Simulation summary

tetragonal CGe$_2$Si$_5$ [I$\bar{4}$2m, no. 121], +1.5% shear strain between [110] and [001] by PET-OMat-S+D3(BJ) (machine-learned potential) (remark: without LO-TO splitting) → top optical phonon 674 cm-1
stannite-type SnZnCu$_2$Se$_4$, -1% biaxial strain in the (110) plane by r2SCAN meta-GGA (remark: without LO-TO splitting) → top optical phonon 231 cm-1; vs experimental value: unstrained SnZnCu2Se4 (I-4): highest zone-centre phonon = 236 cm⁻¹ (powder, Raman)
Ga3Al2AsSb4 [Imm2] by PET-OMat-S (machine-learned potential) (remark: without LO-TO splitting) → top optical phonon 333 cm-1
Ruddlesden-Popper ZrBa$_2$O$_4$ [I4/mmm, no. 139], -4.5% biaxial strain in the (001) plane by rigid-ion Morse (force field) (remark: without LO-TO splitting) → top optical phonon 1145 cm-1
cubic LiCsSeO$_4$ [F$\bar{4}$3m, no. 216] by DFT (PBEsol) (remark: without LO-TO splitting) → top optical phonon 886 cm-1
orthorhombic AlGaAsSb [Pmc2$_1$, no. 26], +0.5% biaxial strain in the (100) plane by r2SCAN meta-GGA (remark: without LO-TO splitting) → top optical phonon 348 cm-1
SrLaAg2Sb2 [P-3m1], on the lattice of SrLaPd2Sb2 by r2SCAN meta-GGA (remark: without LO-TO splitting) → top optical phonon 199 cm-1
rhombohedral VB$_2$ [R$\bar{3}$m, no. 166], +1.6% uniaxial strain along [0001], other dimensions held by SevenNet-0 (machine-learned potential) (remark: without LO-TO splitting) → top optical phonon 957 cm-1